* Al4NAs3 (Amm2), at 2 GPa: PET-MAD-S 1.6 (machine-learned potential) atomic volume 18.8 Å^3/atom
* FeIrNi6 (P4/mmm, tetragonal): PBEsol (remark: without LO-TO splitting) top zone-centre optical mode 271 cm^-1
* lutetium monotelluride (LuTe) (P-6m2, hexagonal): PBEsol atomic volume 26.6 Å^3/atom; vs experiment: LuTe (Fm-3m): volume 26.48 Å³/atom (diffraction)
* FeI4Li (P2/m, monoclinic), AFM, alternating (010) planes: MS1 (remark: doubtful: it includes the strain energy of another functional's geometry) ΔE relative to the FM-initialized calculation -38.48 meV per Fe atom
* Nb4W5 (I4/mmm, tetragonal), +2.4% uniaxial strain parallel to [110]: HSE06 calculated VBM–CBM gap 0.00 eV
* germanium(IV) fluoride (GeF4) (I-43m, cubic), external pressure of 1 GPa: rev-vdW-DF2 strong optical absorption onset E_onset at 10 μm⁻¹ 5.649 eV, reflectance at 589 nm 3.740 %, refractive index n (λ = 589 nm) 1.480, optical extinction coefficient at a wavelength of 589 nm 0.000, refractive index n (λ = 193 nm) 1.693, optical extinction coefficient at a wavelength of 193 nm 0.306
* Ti2ZrO6 (P-3m1): PBEsol atomic volume 9.7 Å^3/atom
* BaMg2O7Si2 (C2/c, monoclinic), (001) plane strained biaxially by +4.5%: DSH calculated minimum direct band gap 8.471 eV
* CuMg5 (P4/mmm): HSE06 (remark: doubtful: it includes the strain energy of another functional's geometry) ΔH_f -0.01 eV/atom
* Cu6NbY2 (P6/mmm, hexagonal): AM05 near-Fermi-level density of states (DOS, window half-width ≈ 0.2 eV) 0.672 states/eV per atom
* C10H4N2S2 (P21/c): HSE06+D3(BJ) electron effective mass 2.45 m_e
* FePd6Sb (P4/mmm, tetragonal), (001) plane strained biaxially by +1.5%: PBEsol net magnetization 0.57 μB per atom
* CuGaTe4Zn2 (I-42m, tetragonal): MACE-MPA-0 (machine-learned potential) atomic volume 29.2 Å^3/atom
* CsNa2PSe4 (I-42m, tetragonal): LDA atomic volume 28.7 Å^3/atom
* Co2Ir3 (Cmmm, orthorhombic): HSE06 net magnetization 0.86 μB per atom
* Pd7Pt (Cmmm, orthorhombic), +1.5% uniaxial strain parallel to [001]: EAM (force field) E_strain 0.982 meV per atom, tension-positive uniaxial stress 1.422 GPa
* BaLa2Pt (R-3m, rhombohedral): PET-OMat-S (machine-learned potential) atomic volume 42.0 Å^3/atom
* AgFe3Ti8 (P4/mmm, tetragonal): LDA near-Fermi-level density of states (DOS, window half-width ≈ 0.4 eV) 0.942 states/eV per atom
* CoNi2O6Ta (R3, rhombohedral): AM05 net magnetization 0.40 μB per atom
* Cu3Pt2Ti5 (P3m1, trigonal): LDA (remark: doubtful: it includes the strain energy of another functional's geometry) ΔH_f -0.10 eV/atom
* CrI6MgRb (P312, trigonal): PBEsol (remark: doubtful: two programs disagree under PBEsol) electron effective mass 2.42 m_e
* ordered AlSe0.5S0.5 (P-6m2, hexagonal): PET-OMAD-S+D3(BJ) (machine-learned potential) atomic volume 21.9 Å^3/atom
* A15 V3Ge (Pm-3n), +1.12% shear strain between [001] and [110]: LDA near-Fermi-level density of states (DOS, window half-width ≈ 0.2 eV) 1.553 states/eV per atom, E_strain 0.200 meV per atom, shearing stress (τ) 0.663 GPa
* AgAl2CuS2Te2 (P1, triclinic), P1 site ordering, fraction of unlike pairs = 58%: PBEsol ΔH_f -0.49 eV/atom